First-principles data

Compound	Symmetry	Functional	Formation energy [eV/atom]	expt.
NiV2O6 (nickel metavanadate)	C2/m	r²SCAN+U	-2.1	-
SrAu2S2	I41/amd	r²SCAN+rVV10	-1.0	-
Nd2O2(CN2) (neodymium dioxymonocyanamide)	P-3m1	r2SCAN	-2.3	-
FeCr2S4	C2/m	r2SCAN	-0.9	FeCr2S4 (Fd-3m): formation enthalpy -488 kJ/mol (at 298 K, by galvanic cell measurements)
Mg2ScSbO6	R3	r2SCAN	-2.7	-
U20Si16C3	P6/mmm	r2SCAN	-0.4	-
GaF3	Cmcm	r2SCAN	-2.9	GaF3 (R-3c): formation enthalpy -3.0134 eV/atom (298 K)
NaCl-type gadolinium phosphide	-	r2SCAN	-1.8	-
Ag3(AsF6)F6	P-1	r2SCAN	-1.7	-
V2O5	C2/m	r²SCAN+rVV10	-2.5	V2O5 (Pmmn): formation enthalpy -1550 kJ/mol, or -2.29 eV/atom
GeSbTe3	P21/m	r²SCAN+rVV10	-0.1	-
RbFe2Se3	Cmcm	r²SCAN+rVV10	-0.8	-
Rb2NaAlAs2	Ibam	r²SCAN+rVV10	-0.7	-
NaSnN	P63mc	r²SCAN+rVV10	-0.2	-
ScOI (scandium oxyiodide)	C2/m	r²SCAN+rVV10	-2.8	-
SrMgNiF6	P-31c	r²SCAN+U	-3.5	-